First-principles data

Crystal & Symmetry & Theory & Remark & Result & observed \\
\hline
Cs6AuH2Br3 & C2/m, No. 12 & r2SCAN+rVV10 & - & formation energy -1.1 eV per atom & - \\
La6Si2C & P21/c, No. 14 & r²SCAN & - & net magnetic moment 0.4 μB per atom & - \\
SrNp(PO4)2 & Cmce & r2SCAN+U & - & site moments (Np) 2.60 μB & - \\
TbPd2Si2 & I4/mmm & r²SCAN & - & interband ε2 (3 eV) 7.5; interband ε2 (5 eV) 6.8 & - \\
Tl2SrSnO6 & R3, No. 146 & r²SCAN & - & mean electron effective mass 0.24 electron masses & - \\
usovite-type Ba2CaCuCr2F14 & - & r2SCAN+U & - & nearest neighbours (Cu–F) 1.87 Å; nearest neighbours (Cr–F) 1.89 Å; nearest neighbours (Ca–F) 2.26 Å; nearest neighbours (Ba–F) 2.66 Å & - \\
SrPtAl2 & Cmcm, No. 63 & r²SCAN & - & width of hyperbolic range 0.00 eV; mean interband ε2 from 800 to 2500 nm 28 & - \\
Cu2(OH)3Cl & P21/m & r2SCAN+U+rVV10 & - & electrons per atom (filled shells, Cu 3d) 9.2; band centre from the valence band top (filled shells, Cu 3d) -3.48 eV; electrons per atom (filled shells, O 2p) 5.1; band centre from the valence band top (filled shells, O 2p) -4.16 eV; electrons per atom (filled shells, H 1s) 0.3; band centre from the valence band top (filled shells, H 1s) -6.49 eV & - \\
Nb5C2 & C2/c, No. 15 & r²SCAN & - & reflectance (450 nm) 50 %; reflectance (550 nm) 53 %; reflectance (633 nm) 54 %; reflectance (650 nm) 55 % & - \\
LiSrBiS3 & P21/m, No. 11 & r²SCAN & - & quadrupole coupling size (Sr) 19.4 MHz; highest NQR line (Sr) 3.16 MHz; field gradient Vzz (Bi) -11.7 ×10²¹ V/m²; field gradient's asymmetry (Bi) 0.43; quadrupole coupling size (Bi) 119 MHz; highest NQR line (Bi) 19.5 MHz & - \\
K2EuI4 & Pbam, No. 55 & r2SCAN+rVV10 & - & band centre from the valence band top (filled shells, I 5p) -3.65 eV & - \\
Fe5Ni7 & C2/m, No. 12 & r²SCAN & - & volume 11 Å³ per atom & - \\
Rb3Hg2MnCl9 & P-3m1, No. 164 & r2SCAN+U+rVV10 & - & Curie Weiss temperature -74 K & - \\
MnGaSe3 & C2/m, No. 12 & r²SCAN & - & slowest magnon speed 3.0 km/s & - \\
La3Sn & I4/mmm & r²SCAN & - & volume 32 Å³ per atom & La3Sn (Pm-3m): volume 33.65 Å³/atom (diffraction) \\
CsPbBiCl6 & P312, No. 149 & r2SCAN+rVV10 & - & formation energy -1.5 eV per atom & - \\
CaYPd2Ga2 & P-3m1 & r²SCAN & metallic, and in good metals electrons carry most of the heat & bulk over shear modulus 2.92; longitudinal sound speed 4.07 km/s; transverse sound speed 1.97 km/s; mean sound speed 2.22 km/s; Debye temperature 240 K; minimum lattice thermal conductivity 0.59 W/(m K) & - \\
NaCl-type HoSb & - & r2SCAN+rVV10 & - & interband ε2 (3 eV) 11; interband ε2 (5 eV) 13 & - \\
Ba12RhAu6 & R-3, No. 148 & r²SCAN & - & states at Fermi level with spin-orbit coupling 0.65 per eV per atom & - \\
CaNiGe & P21/c, No. 14 & r²SCAN & - & volume 19 Å³ per atom & - \\
Ba3LaBi2O9 & P-3m1, No. 164 & r²SCAN & - & unscreened plasma energy of free electrons 1.86 eV; least unscreened plasma energy over polarisations 1.06 eV; lowest plasmon 0.91 eV; interband onset 1.53 eV; width of clear window above plasmon 0.62 eV; sunlight absorbed by an opaque piece 81 % & - \\
RbCu2TaS4 & Ama2 & r²SCAN & - & field gradient Vzz (Rb) -1.32 ×10²¹ V/m²; field gradient's asymmetry (Rb) 0.29; quadrupole coupling size (Rb) 4.28 MHz; highest NQR line (Rb) 2.17 MHz; field gradient Vzz (Ta) -10.5 ×10²¹ V/m²; field gradient's asymmetry (Ta) 0.16 & - \\
Na2TlCl5 & Cmcm, No. 63 & r2SCAN+rVV10 & - & hole mass (along c) 0.40 m_e; hole mass (along b) 11 m_e & - \\
C8H12N6O6 & P21/c, No. 14 & HSE06 & - & calculated least direct gap 1.51 eV; calculated band gap with spin-orbit coupling 1.51 eV & - \\
Mg6In2Sn & P42/mnm & r²SCAN & - & interband ε2 (0.5 eV) 146; interband ε2 (0.75 eV) 89; interband ε2 (1 eV) 58; interband ε2 (1.25 eV) 48; interband ε2 (1.5 eV) 39; interband ε2 (2 eV) 18 & - \\
Dy3NS3 & Pnma, No. 62 & r²SCAN & - & hole mass (along c) 0.82 m_e; hole mass (along a) 2.2 m_e; hole mass (along b) 2.2 m_e & - \\
Hf3Se2 & I4/mmm, No. 139 & r2SCAN+rVV10 & - & electrons per atom (filled shells, Hf 5d) 3.1; band centre from the Fermi level (filled shells, Hf 5d) -2.29 eV; electrons per atom (filled shells, Se 4p) 4.5; band centre from the Fermi level (filled shells, Se 4p) -4.63 eV & - \\
C12H12CdO6 & C2221, No. 20 & r2SCAN+rVV10 & - & bulk over shear modulus 3.02; longitudinal sound speed 3.51 km/s; transverse sound speed 1.68 km/s; mean sound speed 1.89 km/s; Debye temperature 266 K; minimum lattice thermal conductivity 0.85 W/(m K) & - \\
K2Cu(SeO4)2 & P-1, No. 2 & r²SCAN & - & calculated least direct gap 2.35 eV & - \\
K3(B12H12)I & R-3m, No. 166 & HSE06 & - & calculated band gap 5.9 eV & - \\
Rb3Dy2YS6 & C2/m, No. 12 & r2SCAN+rVV10 & - & field gradient Vzz (Y) 2.17 ×10²¹ V/m²; field gradient's asymmetry (Y) 0.01 & - \\
Cu2MnGeSe4 & I-42m & r²SCAN & - & energy above hull 8 meV/atom; cohesive energy 3.58 eV/atom; density 5.31 g/cm³ & Cu2MnGeSe4 (orthorhombic, Pmn21): density 5.26 g/cm³ (calculated from lattice parameters) \\